Simulation summary

rigid-ion Morse (force field) run on cubic BaSnO₃ (Pm3̄m), initial structure: P4mm finished: Poisson's ratio (Hill average) = 0.251, longitudinal speed of sound in a polycrystal = 6.207 km/s, transverse speed of sound in a polycrystal = 3.581 km/s, elastic Debye temperature = 490.7 K; vs observed: Poisson's ratio 0.221 (polycrystal, 95% dense, ultrasonic pulse-echo), longitudinal speed of sound 6373 m/s, or 6.373 km/s (cubic, ceramic, ultrasonic pulse-echo), transverse speed of sound 3.333 km/s (cubic, single crystal, 298 K), Debye temperature 522 K (polycrystal, 95% dense, from elastic constants, ultrasonic pulse-echo sound speeds)